Calculated properties

formula  space group  system  method  remark  maximum zone-center phonon frequency (no LO-TO splitting) [1/cm]  observed
hexagonal AlBNAs  P6̄m2  at p = 3 GPa  PET-OMAD-S+D3(BJ) (machine-learned potential)  without LO-TO splitting  958  -
ilmenite-type zinc metastannate  R3̄  +0.5% equibiaxial strain in (0001)  GGA-PBEsol  without LO-TO splitting  600  -
Ag3BrI2  P-3m1  -  MACE-MPA-0 (machine-learned potential)  without LO-TO splitting  113  -
monoclinic NiPt₇Si₈  Pm  -  PET-OMat-S (machine-learned potential)  without LO-TO splitting  416  -
orthorhombic FePt₂Ni  Pmmm  -  SevenNet-l3i5 (machine-learned potential)  without LO-TO splitting  223  -
AlCl₃ (aluminum chloride)  -  2D form  GGA-PBEsol  without LO-TO splitting  490  -
marcasite-type ruthenium diarsenide  -  +3% equibiaxial strain in (001)  r2SCAN meta-GGA  without LO-TO splitting  276  -
rhombohedral ordered Si₀.₅Ge₀.₅  R3̄m  -1% equibiaxial strain in (0001)  Tersoff (force field)  without LO-TO splitting  519  Si0.5Ge0.5 (diamond-type random alloy, Fd-3m): highest zone-centre phonon 490 cm⁻¹ (film, 300 K, Raman scattering)
omega-phase titanium  -  (112̄0) biaxial strain, ε∥ = +1.6%, ε⊥ = 0  DFT-LDA  without LO-TO splitting  216  -
In2GaSb3  Imm2  -  PBEsol+D3  without LO-TO splitting  212  -
cubic vacancy-ordered double perovskite rubidium hexaiodotellurate  -  -  revPBE+D3(BJ)  without LO-TO splitting  163  -
PbSiS4  P-4m2  -  SevenNet-l3i5+D3(BJ) (machine-learned potential)  without LO-TO splitting  533  -
CdI2-type hafnium diselenide  -  -  CHGNet 0.3.0+D3(BJ) (machine-learned potential)  without LO-TO splitting  214  -
orthorhombic ordered Ge₀.₂₅Si₀.₇₅O₂  Immm  (010) biaxial strain, ε∥ = +3%, ε⊥ = 0  GGA-PBEsol  without LO-TO splitting  838  -
zinc-blende copper(I) bromide  -  -  GGA-PBEsol  without LO-TO splitting  148  highest zone-centre phonon 138 cm⁻¹ (single crystal, 80 K, Raman)
wurtzite magnesium oxide  -  -  GGA-PBE  without LO-TO splitting  522  MgO (rocksalt, Fm-3m): highest zone-centre phonon 396.5 cm⁻¹ (single crystal, 295 K, infrared reflectance)
trigonal BaAlSiH  P3m1  -2.4% equibiaxial strain in (0001)  SCAN  without LO-TO splitting  1287  -
trigonal ordered K₁.₅Na₀.₅SO₄  P3̄m1  (101̄0) biaxial strain, ε∥ = +2.4%, ε⊥ = 0  GGA-PBEsol  without LO-TO splitting  1148  -
monoclinic Ge₂CO₆  C2  -  GGA-PBEsol  without LO-TO splitting  1043  -
tetragonal ZrO₂ (zirconia)  P4₂/nmc  -  CHGNet 0.3.0 (machine-learned potential)  without LO-TO splitting  576  highest zone-centre phonon 648 cm⁻¹ (tetragonal, powder, Raman spectroscopy)
cubic TiSi (titanium monosilicide)  Pm3̄m  at p = 1.5 GPa  r2SCAN meta-GGA  without LO-TO splitting  280  -
trigonal tellurium  -  -0.75% equibiaxial strain in (0001)  PET-OMat-S+D3(BJ) (machine-learned potential)  without LO-TO splitting  134  unstrained Te (P3221): highest zone-centre phonon 141 cm⁻¹ (Raman at room temperature)
WO3  P4/nmm  -  GGA-PBE  without LO-TO splitting  1027  -
monoclinic ZrMo₃N₄  P2/m  -  PET-MAD-S 1.6 (machine-learned potential)  without LO-TO splitting  570  -
hexagonal WSi2  P6222  -  SevenNet-l3i5 (machine-learned potential)  without LO-TO splitting  366  WSi2 (I4/mmm): highest zone-centre phonon 450 cm⁻¹ (film, Raman scattering)
MoSi2-type Au2Al  I4/mmm  -2% uniaxial strain along [001]  EAM (force field)  without LO-TO splitting  233  -
trigonal HfSSe  P3m1  +4.5% shear, axes [11̄00] and [0001]  SevenNet-l3i5+D3(BJ) (machine-learned potential)  without LO-TO splitting  318  -
orthorhombic KAsO₂ (potassium arsenite)  Pbcm  -2% equibiaxial strain in (100)  GGA-PBEsol  without LO-TO splitting  826  -
Ru (ruthenium)  -  +1% equibiaxial strain in (0001)  DFT-LDA  without LO-TO splitting  279  -
3R-copper indium oxide  -  -  GGA-PBE  without LO-TO splitting  626  highest zone-centre phonon 678 cm⁻¹ (3-layer polytype, powder, Raman)
orthorhombic RuIrNiSi₆  Imm2  -  MACE-MPA-0 (machine-learned potential)  without LO-TO splitting  356  -
cubic Ta₆GaPb  Pm3̄  -  PET-OMat-S (machine-learned potential)  without LO-TO splitting  205  -